Simulation summary

We ran HSE06@PBE on the (11-20) surface of lithium niobite (LiNbO<sub>2</sub>) (7.3 Å thick film) and found that its theoretical smallest direct gap is 0.887 eV.
Experimentally, In0.5Al0.5P (zincblende random alloy, F-43m) has a smallest direct gap of 2.6 eV (film, low-temperature optical absorption). When orthorhombic InAlP<sub>2</sub> (#26) is calculated with DFT (PBE), the theoretical smallest direct gap is 1.685 eV.
We ran LDA+U on delafossite CuInO<sub>2</sub>(11-20) surface (#166) (5.0 Å thick film) and found that its theoretical smallest direct gap is 0.484 eV.
When SnO2 (Pbcn) is measured, the band gap is 3.79 eV (film, (100) face, optical transmittance). We ran PBEsol+D3(BJ) on alpha-PbO2-type SnO<sub>2</sub>(100) surface (9.6 Å thick film) and found that its theoretical smallest direct gap is 1.115 eV.
When tetragonal Sc<sub>3</sub>InN<sub>4</sub> (#123) is calculated with HSE06+D3(BJ)-ATM, the theoretical smallest direct gap is 1.389 eV.
In experiments on bulk CdSe (sphalerite, F-43m), the band gap is 1.7 eV (300 K, direct). When cubic CdSe(110) surface (#216) (4.4 Å thick film) is calculated with DFT (PBE), the theoretical smallest direct gap is 1.876 eV.
When a sheet of alpha-PtO2 (P-3m1) (2 layers) is calculated with WC, the theoretical smallest direct gap is 1.968 eV.
We ran PBE+D3 on rhombohedral perovskite CsGeBr<sub>3</sub> and found that its theoretical smallest direct gap is 1.487 eV.
We ran HSE06 hybrid DFT on 3R-LaCuO<sub>2</sub>(11-20) surface (7.6 Å thick film) and found that its theoretical smallest direct gap is 3.482 eV.
When monoclinic HfTiO<sub>4</sub>(001) surface (#13) (5.1 Å thick film) is calculated with DFT (PBE), the theoretical smallest direct gap is 2.847 eV.
Experimentally, bulk Ge2SSe (alloy, Pnma) has a smallest direct gap of 1.38 eV (polarised absorption and photoreflectance). We ran HSE06@PBE on a two-dimensional (2D) nanosheet of monoclinic Ge<sub>2</sub>SSe (#11) (4L) and found that its theoretical smallest direct gap is 1.762 eV.
We ran SCAN on a two-dimensional (2D) nanosheet of trigonal In<sub>2</sub>TeSe (#156) (3L) and found that its theoretical smallest direct gap is 0.916 eV.
In experiments on MgSiO3 (enstatite, Pbca), the band gap is 8.8 eV (300 K, normal-incidence specular reflectance). We ran RPBE+D3 on akimotoite (MgSiO<sub>3</sub>) and found that its theoretical smallest direct gap is 6.508 eV.
When BaSrHf₂O₆ (I4̄2m, #121) is calculated with HSE06@PBE, the theoretical smallest direct gap is 5.740 eV.
Experimentally, bulk SnS2 (CdI2 type, P-3m1) has a smallest direct gap of 2.88 eV (single crystal, forbidden direct transitions, optical absorption). When a sheet of 4H-SnS2 (P63mc) (3 layers) is calculated with HSE06 hybrid DFT, the theoretical smallest direct gap is 2.401 eV.
When monoclinic CsBSe<sub>3</sub>(001) surface (#14) (11.8 Å thick film) is calculated with PBE0@PBE, the theoretical smallest direct gap is 3.314 eV.
When trigonal Al<sub>2</sub>AsP(11-20) surface (#156) (3.9 Å thick film) is calculated with DFT (PBE), the theoretical smallest direct gap is 2.306 eV.
When the (001) surface of GeSiO4 (P21) (7.0 Å film) is calculated with HSE06@PBE, the theoretical smallest direct gap is 4.888 eV.
Experiment gives WSSe (alloy, P63/mmc) an optical gap of 1.77 eV (1 layer, micro-photoluminescence peak). When a two-dimensional (2D) nanosheet of rhombohedral WSSe (#160) (1L) is calculated with HSE06@PBE, the theoretical smallest direct gap is 2.345 eV.
When a (111) thin film of CaCl<sub>2</sub> (around 8 Å in thickness) is calculated with HSE06@PBE, the theoretical smallest direct gap is 6.974 eV.
Experimentally, bulk MgO (rock-salt, Fm-3m) has a band gap of 7.8 eV (approximate). We ran GLLB-SC on rock-salt MgO(001) surface (8.4 Å thick film) and found that its theoretical smallest direct gap is 7.852 eV.
When a two-dimensional (2D) nanosheet of rhombohedral BiSbSe<sub>3</sub> (#160) (3L) is calculated with MS2, the theoretical smallest direct gap is 0.337 eV.
When trigonal AgCuClBr(11-20) surface (#156) (4.0 Å thick film) is calculated with DFT (PBEsol), the theoretical smallest direct gap is 1.484 eV.
When matlockite-type SrFBr (#129) is calculated with PBE0@PBE, the theoretical smallest direct gap is 7.145 eV.
We ran vdW-DF-C09 on monoclinic LuVAs<sub>2</sub>Cl<sub>2</sub> (#6) and found that its theoretical smallest direct gap is 0.583 eV.
We ran HSE06 hybrid DFT on a (110) thin film of ZnSe (around 8 Å in thickness) and found that its theoretical smallest direct gap is 3.018 eV.
Measurements on bulk Ag3PS4 (Pmn21) find a band gap of 2.43 eV (powder, diffuse reflectance). When the (100) surface of Ag3PS4 (Pmn21) (15.1 Å film) is calculated with DFT (PBE), the theoretical smallest direct gap is 1.614 eV.
When a sheet of MoSeTe (R3m) (3 layers) is calculated with HSE06@PBE, the theoretical smallest direct gap is 0.760 eV.
We ran HSE06@PBE on the (010) surface of InAl2PAs2 (Cm) (4.1 Å film) and found that its theoretical smallest direct gap is 2.663 eV.
When the (010) surface of Na2LiN3O6 (Imm2) (10.3 Å film) is calculated with HSE06@PBE, the theoretical smallest direct gap is 4.480 eV.
We ran HSE06@PBE on orthorhombic Au<sub>2</sub>S<sub>3</sub> (#43) (remark: doubtful: the step to a band edge, which was taken from another method's bands, may not hold here) and found that its theoretical smallest direct gap is 0.817 eV.
We ran DFT (PBE) on scheelite-type HfGeO<sub>4</sub>(001) surface (5.2 Å thick film) and found that its theoretical smallest direct gap is 3.444 eV.